Computed values

[DFT (r2SCAN)] Ta14Te11Se15 [R3]: net magnetic moment μ = 0.00 μB/atom
[DFT (r2SCAN)] Ca₂PbZrO₆ [P2₁/c, no. 14], (1 0 0) facet: γ_surf = 1.09 J m-2
[DFT (r2SCAN)] BaAgPO₄ [P2₁/c, no. 14]: bulk modulus K = 53 GPa
[r2SCAN+U] Ni₃SiO₅ [C2/m, no. 12]: net magnetic moment μ = 0.00 μB/atom
[hybrid DFT (HSE06)] sodium bismuthate(V) [P1̄, no. 2]: theoretical E_g = 2.63 eV [expt.: NaBiO3 (R-3): band gap 2.6 eV]
[DFT (r2SCAN)] LiSrNd3TiO8 [Cm] (remark: 4f moments left out): net magnetic moment μ = 0.00 μB/atom
[DFT (r2SCAN)] palladium monoselenide [P4₂/mmc, no. 131], (2 0 1) facet (remark: perhaps lowered by a distortion): γ_surf = 0.57 J m-2
[hybrid DFT (HSE06)] GaCr₂RhO₆ [R3, no. 146]: theoretical E_g = 3.76 eV
[DFT (r2SCAN)] MgHfGe₃O₉ [P1̄, no. 2]: D_calc = 6.65 g/cm^3, decomposition energy ΔE_d (compound minus competing phases) = 99 meV/atom, energy of cohesion = 5.58 eV atom⁻¹
[DFT (r2SCAN)] NaTi₄S₈ [F4̄3m, no. 216], (1 0 0) facet: WF = 5.32 eV
[DFT (r2SCAN)] L12 Pd₃Ag: formation enthalpy = -0.03 eV atom⁻¹
[DFT (r2SCAN)] LiPbGaF₆ [P3̄1c, no. 163]: high-frequency dielectric constant ε_∞ (r2SCAN) = 2.48